Computed values

1. LaHfC (Pmmn): r²SCAN V/N 22.0 Å3/atom
2. ZrAu2Ga (I4/mmm): HSE calculated band-gap energy 0.00 eV
3. Pd<sub>2</sub>In (R3m, no. 160): GGA-PBEsol DOS near E<sub>F</sub> (about ±0.2 eV) 0.501 states/eV per atom, Hill-averaged shear modulus G<sub>H</sub> 33.88 GPa, isotropic Young's modulus in the Voigt–Reuss–Hill (VRH) scheme 93.96 GPa, second-order elastic constant C<sub>11</sub> 149.3 GPa, second-order elastic constant C<sub>12</sub> 115.4 GPa, second-order elastic constant C<sub>13</sub> 123.3 GPa
4. TaTi<sub>2</sub>SiC<sub>4</sub> (P3m1, no. 156), -0.8% [0001] uniaxial strain: LDA V/N 12.3 Å3/atom
5. RbKNa<sub>2</sub>S<sub>2</sub> (P4mm, no. 99): AM05 V/N 27.1 Å3/atom
6. PdAu<sub>3</sub>Zn<sub>4</sub> (P4/mmm, no. 123): N12 V/N 15.2 Å3/atom
7. SnGe<sub>7</sub>Si<sub>4</sub> (P3m1, no. 156): HSE V/N 22.8 Å3/atom
8. Sr2In2O2Te3 (C2/m), on the lattice of Sr2Bi2O2Te3: GGA-PBEsol wavenumber of the lowest-lying optical phonon at the Brillouin zone centre (negative if imaginary) -34.40 cm^-1
9. Ba<sub>2</sub>Ag (I4/mcm, no. 140): r2SCAN+SOC DOS near E<sub>F</sub> (about ±0.2 eV) 1.075 states/eV per atom
10. B2 RuZr (Pm-3m, no. 221): r²SCAN V/N 17.3 Å3/atom [experiment: volume 17.16 Å³/atom (diffraction)]
11. ScInN<sub>2</sub> (R3m, no. 160), (0001) plane strained biaxially by -1.5%, remaining dimensions unchanged: DD-RSH-CAM calculated band-gap energy 2.45 eV
12. SiO2 (P21/c), -0.75% biaxial strain in the (100) plane: r2SCAN+D4 calculated E<sub>g</sub>^dir 6.404 eV [experiment: unstrained SiO2 (P42/mnm): optical gap 8.75 eV (single crystal, 290 K, optical absorption threshold)]
13. ScNaTe<sub>2</sub> (R3m, no. 160): r²SCAN V/N 32.2 Å3/atom
14. Cs<sub>4</sub>Na<sub>2</sub>Li<sub>2</sub>TeSe<sub>3</sub> (Fmm2, no. 42), at a pressure of 1.5 GPa: HSE maximum distance from Se to its first-shell neighbors 2.841 Å, relative volume change -6.785 %
15. V<sub>3</sub>Mo<sub>5</sub> (Im-3m, no. 229): PET-OMat-S (machine-learned potential) ΔH<sub>f</sub> -0.11 eV/atom
16. HfSiC<sub>2</sub> (Cm, no. 8): PBEsol on HSE06 bands + SOC (remark: doubtful) mean mobility of electrons over crystal directions at room temperature 299.3 cm²/Vs, orientation-averaged mobility of holes at room temperature 31.74 cm²/Vs
17. RbLiO<sub>2</sub> (P6<sub>3</sub>/mmc, no. 194): GGA-PBEsol (remark: without LO-TO splitting) top zone-centre optical mode 884 cm^-1
18. Mg<sub>3</sub>PdGa<sub>2</sub>Al<sub>3</sub> (P-62m, no. 189): r2SCAN+SOC V/N 17.7 Å3/atom
19. HfVSe4 (P2/m): GGA-PBEsol (remark: doubtful: it includes the strain energy of another functional's geometry) ΔH<sub>f</sub> -0.99 eV/atom
20. Ga<sub>2</sub>Al<sub>3</sub>N<sub>5</sub> (I4/mmm, no. 139), at a pressure of 4 GPa: r²SCAN V/N 8.6 Å3/atom
21. AgAuIn<sub>4</sub> (P4/mmm, no. 123): r²SCAN mass density 8.842 g/cc, average nearest-neighbor distance 2.854 Å, mean bond length at the Au site for 8-fold coordination 2.853 Å, mean bond length at the Ag site for 8-fold coordination 2.860 Å
22. Cd<sub>2</sub>TeO (P-4m2, no. 115): vdW-DF-cx DOS near E<sub>F</sub> (about ±0.4 eV) 0.250 states/eV per atom
23. TaP (Pnma, no. 62): LDA DOS near E<sub>F</sub> (about ±0.2 eV) 0.320 states/eV per atom
24. Be2PbS3 (P-3m1): HSE DOS near E<sub>F</sub> (about ±0.2 eV) 0.042 states/eV per atom